Simulation summary

| formula | symmetry | case | observed | method | remark | result |
|---|---|---|---|---|---|---|
| VNi3Te8 | - | nanosheet, isotropic in-plane strain of +2.25% | - | DFT (PBEsol) | - | magnetic moment 0.1 μB per atom |
| CoNiSi4 | P4/mmm | +1.5% (001) biaxial strain | - | DFT (PBEsol) | - | cell parameter a 3.832 Å; unit cell dimension c 5.237 Å; D_calc 4.966 g cm⁻³; avg. NN distance rNN 2.314 Å; smallest first-neighbour distance of nickel 2.331 Å; longest Ni–neighbour distance in the first coordination sphere 2.331 Å |
| LaThW2B8 | Amm2 | -1.5% biaxial strain in the (001) plane | - | SevenNet-0 (machine-learned potential) | - | elastic strain energy 4.521 meV atom⁻¹; mean in-plane normal stress in the tension-positive convention -4.381 GPa |
| La3Ni2Ge3 | Cmcm | - | - | DFT (PBE) | - | maximum local spin moment 0.000 Bohr magnetons |
| BaCaTi2O6 | P4mm | +1% strain applied along the [110] axis | - | DFT (PBE) | - | elastic strain energy 0.697 meV atom⁻¹; σ_uniaxial (tensile > 0) 1.269 GPa |
| NiW2 | Fm-3m | - | - | PET-OMat-S (machine-learned potential) | without LO-TO splitting | maximum zone-center phonon frequency (no LO-TO splitting) 199 cm^-1 |
| Sr2SnTiO6 | P4/mmm | - | - | SevenNet-0 (machine-learned potential) | - | average volume per atom 13 Å³ per atom |
| WCrB8 | C2/m | under biaxial strain of -4.5% in the (100) plane, other dimensions fixed | - | DFT (LDA) | - | calculated energy band gap 0.0 eV |
| cubic barium metatitanate | Pm-3m | - | BaTiO3 (phase not stated): electron mass = 10 m_e (smallest effective mass, slightly oxygen-deficient) | GLLB-SC | - | me* 0.77 m_e |
| B6PSb5 | P3m1 | - | - | DFT (LDA) | - | lowest optical phonon frequency at Γ (imaginary shown as negative) 59.39 cm^-1 |
| BiTiAl2O6 | R3 | - | - | PET-OMat-S (machine-learned potential) | - | VRH shear modulus G 77.66 GPa; VRH Young's modulus 200.8 GPa; elastic tensor component C11 312.6 GPa; elastic tensor component C12 146.5 GPa; elastic tensor component C13 82.43 GPa; elastic tensor component C33 237.7 GPa |
| MnFePt3Ni3 | P-4m2 | at the lattice parameters of MnFeCo3Ni3 | - | r2SCAN+rVV10 | - | magnetic moment 1.2 μB per atom |
| In5GaSb6 | C2/m | - | - | DFT (r2SCAN) | - | cell parameter a 13.33 Å; unit cell dimension b 6.073 Å; unit cell dimension c 8.623 Å; D_calc 6.913 g cm⁻³; avg. NN distance rNN 2.962 Å; conventional unit cell angle β 108.9 deg |
| GaCu2Zn | P4/mmm | - | - | SevenNet-l3i5 (machine-learned potential) | - | elastic tensor component C44 14.23 GPa; Voigt-Reuss-Hill Poisson ratio ν_VRH 0.439; longitudinal sound velocity vl (polycrystalline) 3.999 km s⁻¹; transverse wave speed cT in a polycrystalline solid 1.323 km s⁻¹; Debye temperature from elastic constants 188.8 K |
| Lu2Si2O7 | C2/m | +3% biaxial strain in the (001) plane, other dimensions held | unstrained Lu2Si2O7 (C2/m): optical gap = 7.15 eV (10 K, exciton peak in synchrotron VUV luminescence excitation) | HSE06@PBE | - | calculated lowest direct bandgap 6.229 eV |
| V2NiS5 | - | nanosheet, at the lattice parameters of Ta2NiS5 | - | DFT (PBEsol) | - | CBM depth below vacuum 5.7 eV |